Computed values

compound & symmetry & case & functional & remark & result & observed \\
\hline
Sc3CoIn3Ge2 (scandium cobalt indium germanide) & P-62m & - & hybrid DFT (HSE06) & - & cell volume per atom 19.1 Å^3/atom & - \\
Ba4Sr3MgSn4 & Pm & - & DFT (r2SCAN) & - & ΔEf -0.74 eV/atom & - \\
Hf3TiS8 (hafnium titanium sulfide) & - & 2D sheet, +1.5% biaxial strain in its plane & hybrid DFT (HSE06) & - & calculated minimum direct band gap 1.706 eV; strain energy Es 5.185 meV/atom; mean in-plane stress (σxx + σyy)/2 (negative in compression) 1.443 N/m & - \\
2H beta-CCuNS & - & -1.6% uniaxial strain along [1-100] & GLLB-SC & - & calculated minimum direct band gap 4.104 eV & CCuNS (rhombohedral beta-CCuNS, R3m): smallest direct gap 3.84 eV (film, UV-vis absorption) \\
Cu4GeNi2O10Si & Cm & +0.75% uniaxial strain along [001] & DFT (r2SCAN) & - & longest Ni–neighbour distance in the first coordination sphere 2.170 Å; ⟨ε⊥⟩ -0.266 % & - \\
Tl4MnPbF12 (thallium manganese lead fluoride) & R-3m & at 6 GPa & DFT (PBEsol) & - & reciprocal of the direction-averaged inverse hole effective mass 1.648 m₀; largest atomic spin magnetic moment 2.628 Bohr magnetons & - \\
intermetallic TaNb2W4Cu & R-3m & - & MACE-MPA-0 (machine-learned potential) & - & lowest optical-branch frequency at the BZ center (negative for an imaginary mode) 91.18 cm^-1 & - \\
Ta2TiSi2C5 & P3m1 & P3m1 order with 30% unlike pairs & hybrid DFT (HSE06) & doubtful: it includes the strain energy of another functional's geometry & ΔEf -0.07 eV/atom & - \\